When D019 WIr3 in P63/mmc is calculated with PET-OMAD-S (machine-learned potential), the volume is 14 Å3/atom. In the lab, it shows a volume of 14.35 Å³/atom (diffraction).
We ran r2SCAN on WAu5Pd2 in #69 and found that its volume is 17 Å3/atom.
We ran r2SCAN on the Lu_Y defect in Y2CuO4 in #64 (1 in 8) and found that its density of electronic states g(E) within roughly 0.4 eV on either side of the Fermi level is 0.138 states/eV per atom.
When the Ag_Pt defect (next to 6 Zn) in La2Pt5Zn5 in #47 (1 in 10) is calculated with PBEsol, the substitution energy E_sub is 1.1 eV.